1. HfZrFe in C2/m: r2SCAN meta-GGA maximum sphere-projected spin moment 1.54 μ_B
2. Pt2VGe in Pmma: r2SCAN meta-GGA maximum sphere-projected spin moment 1.44 μ_B
3. rhombohedral Co$_{3}$CrNb$_{2}$ in R$\bar{3}$m: r2SCAN meta-GGA maximum sphere-projected spin moment 1.60 μ_B
4. Ta4Mn2N in Fd-3m: r2SCAN meta-GGA maximum sphere-projected spin moment 2.39 μ_B, average spin splitting in the highest 1 eV of occupied states 0.048 eV, splitting between spin-up and spin-down bands averaged over the bottom 1 eV of empty states 0.034 eV, highest degree of spin polarisation of an electric current 25 %, energy of the lowest competing magnetic order relative to the lowest altermagnetic order 6.7 meV per magnetic atom
5. monoclinic ScCe$_{2}$Cs$_{3}$Te$_{6}$ in C2/m: r²SCAN+rVV10 maximum sphere-projected spin moment 1.05 μ_B
6. monoclinic MoAgKBr$_{6}$ in C2/c: r²SCAN+U+rVV10 maximum sphere-projected spin moment 2.24 μ_B
7. Mg2VO2(BO3) in Pbam: r²SCAN+U maximum sphere-projected spin moment 1.52 μ_B, energy of the lowest competing magnetic order relative to the lowest altermagnetic order -0.6 meV per magnetic atom
8. CoOF3 in C2/m: r²SCAN+U+rVV10 maximum sphere-projected spin moment 3.08 μ_B
9. Y6CoIr in Pmc21: r2SCAN meta-GGA maximum sphere-projected spin moment 1.05 μ_B, average spin splitting in the highest 1 eV of occupied states 0.027 eV, splitting between spin-up and spin-down bands averaged over the bottom 1 eV of empty states 0.022 eV, highest degree of spin polarisation of an electric current 25 %, energy of the lowest competing magnetic order relative to the lowest altermagnetic order 4.7 meV per magnetic atom
10. tetragonal UCuBa$_{2}$O$_{6}$ in I4/m: r²SCAN+U maximum sphere-projected spin moment 0.69 μ_B
11. monoclinic VInF$_{4}$ in C2/c: r²SCAN+U maximum sphere-projected spin moment 1.52 μ_B, average spin splitting in the highest 1 eV of occupied states 0.079 eV, splitting between spin-up and spin-down bands averaged over the bottom 1 eV of empty states 0.020 eV, energy of the lowest competing magnetic order relative to the lowest altermagnetic order 0.0 meV per magnetic atom
12. Bi2MnSnO6 in R3: r²SCAN+U maximum sphere-projected spin moment 4.18 μ_B
13. Cr4InGeN2 in P-6m2: r2SCAN meta-GGA maximum sphere-projected spin moment 2.65 μ_B, average spin splitting in the highest 1 eV of occupied states 0.011 eV, splitting between spin-up and spin-down bands averaged over the bottom 1 eV of empty states 0.016 eV, highest degree of spin polarisation of an electric current 0.0 %, energy of the lowest competing magnetic order relative to the lowest altermagnetic order 0.7 meV per magnetic atom
14. monoclinic CrBa$_{2}$RbBr$_{8}$ in P2/m: r²SCAN+U+rVV10 maximum sphere-projected spin moment 2.91 μ_B
15. TlUOBr4 in C2/m: r²SCAN+rVV10 maximum sphere-projected spin moment 0.94 μ_B
16. tetragonal Zn$_{2}$Pd$_{9}$V in P4/mmm: r2SCAN meta-GGA maximum sphere-projected spin moment 1.45 μ_B
17. LaVO3 in Imma: r²SCAN+U maximum sphere-projected spin moment 1.49 μ_B, energy of the lowest competing magnetic order relative to the lowest altermagnetic order -41 meV per magnetic atom [experiment: LaVO3 (phase not stated): ordered moment = 1.3 μB (for V, C-type antiferromagnetic phase, approximate)]
18. columbite Nb$_{2}$CuO$_{6}$: r2SCAN meta-GGA maximum sphere-projected spin moment 0.69 μ_B, energy of the lowest competing magnetic order relative to the lowest altermagnetic order -4.7 meV per magnetic atom
19. monoclinic YAgRbCl$_{6}$ in C2: r²SCAN+rVV10 maximum sphere-projected spin moment 0.40 μ_B
20. Rb3Mn2Cl8 in C2/m: r²SCAN+U+rVV10 maximum sphere-projected spin moment 4.06 μ_B
21. RaCeCl4 in C2/c: r²SCAN+U maximum sphere-projected spin moment 1.30 μ_B
22. α-MnS: r2SCAN meta-GGA maximum sphere-projected spin moment 4.30 μ_B [experiment: ordered moment = 5 μB (α, for Mn, low temperature, neutron diffraction)]
23. monoclinic ZrCrKS$_{4}$ in Pm: r2SCAN meta-GGA maximum sphere-projected spin moment 2.77 μ_B
24. rhombohedral Ni$_{2}$MnTi$_{3}$P$_{6}$O$_{24}$ in R3: r²SCAN+U maximum sphere-projected spin moment 4.12 μ_B
25. trigonal MnPS$_{3}$ in P$\bar{3}$1m: r²SCAN+rVV10 maximum sphere-projected spin moment 4.33 μ_B [experiment: MnPS3 (C2/m): ordered moment = 4.43 μB (for Mn, by neutron diffraction)]
26. tetragonal TcTl$_{2}$ClF$_{5}$ in I4mm: r2SCAN meta-GGA maximum sphere-projected spin moment 1.68 μ_B
27. cubic RuCs$_{2}$Cl$_{6}$ in Fm$\bar{3}$m: r²SCAN+rVV10 maximum sphere-projected spin moment 1.35 μ_B
28. rhombohedral ZnFe$_{2}$C in R$\bar{3}$m: r2SCAN meta-GGA maximum sphere-projected spin moment 1.67 μ_B
29. cubic Mn$_{4}$Be$_{3}$Si$_{3}$O$_{12}$Te in P$\bar{4}$3n: r²SCAN+U maximum sphere-projected spin moment 4.12 μ_B, average spin splitting in the highest 1 eV of occupied states 0.016 eV, splitting between spin-up and spin-down bands averaged over the bottom 1 eV of empty states 0.021 eV, energy of the lowest competing magnetic order relative to the lowest altermagnetic order 0.1 meV per magnetic atom
30. C2MnNa2O6 in R-3, rhombohedral: r²SCAN+U maximum sphere-projected spin moment 4.28 μ_B
31. MnN3Y2 in Immm, orthorhombic: r2SCAN meta-GGA maximum sphere-projected spin moment 2.74 μ_B
32. tetragonal TiMnCu$_{2}$S$_{4}$ in I$\bar{4}$2m: r2SCAN meta-GGA maximum sphere-projected spin moment 4.12 μ_B